Computed values

Nb1 Si1 V2 in No. 131; r2SCAN; shear modulus μ 87 GPa; elastic modulus (E) 228 GPa
Fe1 Mo1 O3 in No. 161; r2SCAN+U; shear modulus μ 74 GPa; elastic modulus (E) 199 GPa
MgAl(BO3)(CO3) in P2/c; r2SCAN+rVV10; shear modulus μ 107 GPa; elastic modulus (E) 265 GPa
Ga2 Mg1 Se4 in No. 166; r2SCAN+rVV10; shear modulus μ 21 GPa; elastic modulus (E) 52 GPa
Co1 Cs2 O3 in No. 63; r2SCAN+U; shear modulus μ 14 GPa; elastic modulus (E) 36 GPa
Co7O8 in P1; r2SCAN+U; shear modulus μ 30 GPa; elastic modulus (E) 81 GPa
spinel ZnFe2O4; r2SCAN+U; shear modulus μ 75 GPa; elastic modulus (E) 198 GPa [observed: shear modulus 62.5 GPa (single crystal, Hill average of ultrasonic elastic constants of Watanabe et al.)]
Ra2HgSn in Pmma; r2SCAN; shear modulus μ 9 GPa; elastic modulus (E) 23 GPa
Ca1 Ni2 O18 P4 V2 in No. 26; r2SCAN+U; shear modulus μ 40 GPa; elastic modulus (E) 104 GPa
ordered GeSe0.2S0.8 in No. 160; r2SCAN; shear modulus μ 16 GPa; elastic modulus (E) 40 GPa
Nb4 O10 Ta9 in No. 123; r2SCAN; shear modulus μ 120 GPa; elastic modulus (E) 312 GPa
Cu3 Ge4 S42 Sc7 W12 in No. 1; r2SCAN; shear modulus μ 24 GPa; elastic modulus (E) 63 GPa